When In<sub>3</sub>AlPAs<sub>3</sub> (R3m, rhombohedral) (under uniaxial strain of +3% in the [1-100] direction) is calculated with HISS, the calculated smallest direct gap is 1.328 eV, the energy relative to the unstrained cell is 7.249 meV/atom and the uniaxial stress, positive in tension is 3.016 GPa. When ordered ZnSe<sub>0.125</sub>Te<sub>0.875</sub> (P-4m2, tetragonal) is calculated with r2SCAN, the calculated smallest direct gap is 1.664 eV. When Na<sub>2</sub>AlGaS<sub>4</sub> (I-4, tetragonal) is calculated with HSE06, the calculated smallest direct gap is 4.324 eV and the hole mass (harmonic mean over directions) is 0.738 m_e. When Ti<sub>2</sub>Pd<sub>2</sub>GeSi (R3m, rhombohedral) is calculated with TM, the calculated smallest direct gap is 1.155 eV. When Hg<sub>2</sub>Zn<sub>3</sub>Se<sub>4</sub>Te (R3m, rhombohedral) (at 4 GPa) is calculated with r2SCAN, the calculated smallest direct gap is 0.252 eV. We ran B3LYP on KInO2 (R-3m) and found that its calculated smallest direct gap is 4.000 eV. When BaPdO<sub>3</sub> (P6<sub>3</sub>22, hexagonal) (at the lattice parameters of CaPdO<sub>3</sub>) is calculated with SG4, the calculated smallest direct gap is 1.831 eV. We ran HSEsol on Ag<sub>2</sub>CdGeSe<sub>3</sub>Te (Cm, monoclinic) (biaxially strained by +1.6% in the (010) plane, cell otherwise fixed) and found that its calculated smallest direct gap is 0.577 eV, its energy relative to the unstrained cell is 5.057 meV/atom and its mean in-plane stress, positive in tension is 1.821 GPa. We ran r2SCAN+D3(BJ) on α-PtO<sub>2</sub> (P-3m1, trigonal) and found that its calculated smallest direct gap is 2.235 eV. When CdPbSSe (P3m1, trigonal) (at the lattice parameters of CdHgSSe) is calculated with HISS, the calculated smallest direct gap is 1.780 eV. When Cd<sub>2</sub>Hg<sub>2</sub>ZnSe<sub>5</sub> (Cm, monoclinic) (biaxially strained by +1.5% in the (001) plane, cell otherwise fixed) is calculated with HSE06, the calculated smallest direct gap is 0.782 eV, the energy relative to the unstrained cell is 4.386 meV/atom and the mean in-plane stress, positive in tension is 1.627 GPa. When SO<sub>3</sub> (P2<sub>1</sub>/c, monoclinic) (+4.5% shear deformation between [001] and [010]) is calculated with DD-RSH-CAM, the calculated smallest direct gap is 11.00 eV. When Hf<sub>3</sub>SnO<sub>8</sub> (I-42m, tetragonal) is calculated with HSE06, the calculated smallest direct gap is 5.705 eV. Experiment gives unstrained Ag2GeS3 (Cmc21) a smallest direct gap of 2.13 eV (powder, UV-vis diffuse reflectance). When Ag<sub>2</sub>GeS<sub>3</sub> (Cc, monoclinic) ((010) in-plane biaxial strain of +1%) is calculated with PBEsol, the calculated smallest direct gap is 0.285 eV. We ran BEEF-vdW on RbNaMg<sub>2</sub>P<sub>2</sub> (P4mm, tetragonal) and found that its calculated smallest direct gap is 1.178 eV. Measurements on ZnS (4H, P63mc) at ambient pressure find a band gap of 3.85 eV. We ran HSE12s on 4H-ZnS (P63mc) (at 5 GPa) and found that its calculated smallest direct gap is 3.881 eV.